monoclinic BiAl(BO3)2 (C2) by Boltzmann equation in the hybrid HSE06 => relative coherence contribution to the lattice thermal conductivity at 300 K (BTE, HSE06) 10.36 %, ratio of maximum to minimum directional lattice thermal conductivity at 300 K from the Boltzmann transport equation with HSE06 3.32, lowest directional lattice thermal conductivity at 300 K from the Boltzmann transport equation with HSE06 1.18 W/(m·K), mean fractional phonon linewidth ⟨Γ/ω⟩ at T = 300 K from HSE06 4.4 %, HSE06-BTE ⟨κl⟩ at 300 K 2.17 W/(m·K)
rock salt strontium monosulfide(100) surface by r2SCAN+rVV10 => ionisation energy 4.77 eV
MgBe3Te4 (P-43m) by r²SCAN => crystallographic density Dx 4.60 g/cm^3, ΔE vs. competing phases 69 meV atom⁻¹, cohesion energy 3.32 eV per atom
hexagonal gallium aluminum selenide Ga3AlSe4(11-20) surface (P6_3mc) by r2SCAN+rVV10 => γ_surf 0.85 J/m²
tetragonal hafnium selenide Hf4Se (I-42d) by r²SCAN => ⟨σ_abs⟩/V over the 400–700 nm band for a small sphere in H₂O 12.8 μm² per μm³
orthorhombic cesium tin phosphide Cs2SnP2 (Ibam), gap: HSE06, wavelength: 589, thickness: 500 by r²SCAN => calculated Kane energy parameter of the lowest vertical band-to-band transition 0.02 eV
triclinic silver cadmium indium sulfide AgCd3InS5(01-1) surface (P1) by r²SCAN => γ_surf 0.35 J/m²
tetragonal Ag4GeO4 (silver orthogermanate) (P4_2/n) by r²SCAN => r2SCAN phonon thermal conductivity in the a direction at 300 K from Boltzmann transport theory 0.97 W/(m·K), b-axis lattice thermal conductivity at 300 K from the Boltzmann transport equation with r2SCAN 0.97 W/(m·K), lattice thermal conductivity along [001] at 300 K obtained by solving the BTE with r2SCAN force constants 0.60 W/(m·K), phonon mean-free-path at a normalised accumulated thermal conductivity of 0.5 at 300 K (Peierls–Boltzmann equation, r²SCAN) 2.8 nm, lattice contribution to the thermal conductivity at 300 K (directional average, single isotope per element, r2SCAN + BTE) 0.85 W/(m·K), fractional four-phonon contribution to the inverse lifetime of heat-carrying phonons at 300 K from Boltzmann transport theory at the r2SCAN level 24.0 %
La3InC (Pm-3m) by r²SCAN => plasma frequency anisotropy ωp,mid/ωp,max along the principal axes 1, α_sol (flat surface) 50 %, daylight transmittance at a film thickness of 200 nm 0.00 %, LSPR quality factor −ε′/ε″ (λ = 555 nm) 0.13, reflectivity R(λ = 555 nm) 50 %, absolute reflectance anisotropy between polarizations at 555 nm 0 points
5H-CaAlSi (P-6m2) by r²SCAN => absorption length at 30.4 nm (TDDFT) 29.6 nm, absorption length at 58.4 nm (TDDFT) 147.9 nm, reflectivity at 30.4 nm (TDDFT) 0.81 %, reflectivity at 58.4 nm (TDDFT) 0.80 %
Ba3(BO3)P (P63/mmc) by DD-r2SCANH with spin-orbit coupling => calculated Eg 2.87 eV
rhombohedral LiGe3SbSe5 (R3m) by r2SCAN+rVV10 => ΔEf -0.39 eV per atom
cubic magnesium cadmium sulfide MgCd3S4 (P-43m) by Boltzmann equation in r2SCAN+rVV10 => fraction of the phonon thermal conductivity carried by interband tunneling at 300 K (r2SCAN BTE) 1.74 %, ratio of maximum to minimum directional lattice thermal conductivity at 300 K from the Boltzmann transport equation with the r2SCAN functional 1.00, lowest directional κL at 300 K (r2SCAN+vdW) 7.80 W/(m·K), average phonon broadening relative to mode frequency at 300 K from the BTE with the r2SCAN functional 1.27 %, isotropic average of the lattice thermal conductivity tensor at 300 K (Boltzmann transport, r2SCAN meta-GGA) 7.79 W/(m·K)
monoclinic platinum bismuth antimonide Pt2Bi3Sb(20-1) surface (P2_1) by r²SCAN => γ_surf 0.76 J/m²
monoclinic barium titanium oxide Ba2Ti6O13 (C2/m) by r²SCAN => crystallographic density Dx 4.79 g/cm^3, ΔE vs. competing phases -9 meV atom⁻¹, cohesion energy 6.65 eV per atom
hexagonal lutetium cobalt boride Lu3Co11B4 (P6/mmm) by r²SCAN => crystallographic density Dx 9.78 g/cm^3, ΔE vs. competing phases 31 meV atom⁻¹, cohesion energy 5.30 eV per atom, Fermi-level density of states 0.61 per eV per atom
tetragonal CuBS2 (I-42d) by r2SCAN, from the elastic constants => longitudinal sound velocity vl (polycrystalline average) 7.26 km s⁻¹, shear-wave speed in the polycrystal 4.12 km s⁻¹, ΘD (elastic) 560 K
beta-indium(II) selenide by AMSET without the carriers' screening of phonons (r2SCAN's bands fitted to HSE06's, with spin-orbit coupling) => Fröhlich scattering fraction for electrons in the impurity-free crystal at 600 K 96 %, thermoelectric power factor (PF) anisotropy ratio, best/worst axis, with electron doping optimised for the best axis (AMSET, T = 600 K) 1.3, AMSET power factor at 600 K and optimal electron doping along the most favourable axis 6.4 μW/(cm K²), σ (AMSET, ne = 10¹⁹ cm⁻³, T = 600 K) 251 S/cm, AMSET carrier mobility at an n-type doping level of 10¹⁹ cm⁻³ and T = 600 K 157 cm² V⁻¹ s⁻¹
monoclinic tantalum vanadium carbide TaVC (P2/m) by r2SCAN+rVV10 => bandwidth of hyperbolic dispersion 0.00 eV, CIELAB chroma 1, L* colour parameter 77, a* (redness/greenness) 0.00, yellowness (b*) 1, minimum plasma frequency over polarization directions 3.21 eV
trigonal ScHfSbO6(2-1-12) surface (P312) by r²SCAN => γ_surf 1.20 J/m²
hexagonal LaTe (lanthanum monotelluride) (P6_3/mmc), spin-orbit: if heavy by the Boltzmann equation for a metal (r2SCAN, scaled by Ziman's formula, with PBEsol's spin-orbit correction) => r2SCAN Ziman electron-phonon resistivity at 77 K, SOC-corrected where applicable 8.79 μΩ-cm
orthorhombic intermetallic TiVW2(112) surface (Immm) by r²SCAN => workfunction 4.66 eV
hexagonal barium manganese bismuth oxide Ba2Mn2Bi2O (P6_3/mmc) by r2SCAN+rVV10 => ΔEf -1.27 eV per atom
zeta-Fe2N-type tungsten hemicarbide by GGA-PBEsol => crystallographic density Dx 17.09 g/cm^3, ΔE vs. competing phases 66 meV atom⁻¹, Fermi-level density of states 0.47 per eV per atom [measured: W2C (hexagonal): density = 17.13 g/cm³]
orthorhombic silver tin selenide AgSn3Se4 (Cmmm) by r2SCAN+rVV10 => shear modulus of elasticity 23 GPa, modulus of elasticity in tension 61 GPa
monoclinic Mg2Si2SbP3 (C2), temperature: 300, grain: 20, mass of: Sb, mass: 74.9 by Boltzmann equation in r2SCAN, with Sb's mass set to 74.9 => directionally averaged κL at 300 K from the r2SCAN phonon BTE with one element's mass altered 15.63 W/(m·K), maximum directional κL at 300 K from the r2SCAN phonon Boltzmann transport equation with one element's mass modified 17.18 W/(m·K), lowest directional κL at 300 K (r2SCAN, phonon BTE, mass of one element altered) 14.53 W/(m·K), lattice thermal conductivity anisotropy κ_max/κ_min at 300 K with one element's mass changed (BTE, r2SCAN) 1.18, mean phonon thermal conductivity of the isotopically pure crystal at 300 K from the Boltzmann transport equation in r2SCAN, with the mass of one element altered 15.90 W/(m·K), average phonon linewidth-to-frequency ratio at 300 K from the r2SCAN Boltzmann transport equation with the mass of one element modified 0.74 %
orthorhombic intermetallic Ca3Bi4 (Cmcm) by r2SCAN+rVV10 => bulk modulus K 40 GPa
trigonal MnBr2 (manganous bromide) (P-3m1) by r2SCAN+U+rVV10 => calculated Eg 3.51 eV [measured: MnBr2 (P-3m1): band gap = 4.4 eV (film, 1 layer, 1.7 K, scanning tunnelling spectroscopy)]
tetragonal magnesium zinc sulfide MgZnS2 (P-4m2) by Boltzmann equation in r2SCAN+rVV10 => fraction of the phonon thermal conductivity carried by interband tunneling at 300 K (r2SCAN BTE) 0.54 %, ratio of maximum to minimum directional lattice thermal conductivity at 300 K from the Boltzmann transport equation with the r2SCAN functional 1.24, lowest directional κL at 300 K (r2SCAN, phonon BTE) 15.45 W/(m·K), average phonon broadening relative to mode frequency at 300 K from the BTE with the r2SCAN functional 1.01 %, isotropically averaged lattice contribution to the thermal conductivity at 300 K (vdW-corrected r2SCAN) 17.94 W/(m·K)
rhombohedral In3AsSe3(01-11) surface (R3m) by r2SCAN+rVV10 => γ_surf 0.37 J/m²
Ag5Al2 (C2/c) by r²SCAN => mean atomic volume 16.6 A^3/atom
orthorhombic intermetallic EuRhIn2(010) surface (Cmcm) by r²SCAN => γ_surf 0.84 J/m²